formula	space group	functional	remark	result	observed
Pd2LaBaP2	P-3m1	r²SCAN	-	phonon-induced electrical resistivity parallel to the basal plane at 300 K 16.35 uOhm cm; phonon-limited resistivity along the c axis at 300 K 874.6 uOhm cm; electron-phonon coupling constant λ 0.275; conduction-electron mean free path at 300 K 11.84 nm	-
SrAg2Se2	P-3m1	SCAN	-	ΔHf -0.98 eV per atom	-
SnHf2S5Se	P3m1	rVV10	-	volume 23.5 Å3/atom	-
hexagonal tungsten disilicide	-	PET-OMAD-S (machine-learned potential)	without LO-TO splitting	highest optical phonon frequency at Γ 409 cm^-1	WSi2 (I4/mmm): highest zone-centre phonon = 450 cm⁻¹ (film, Raman scattering)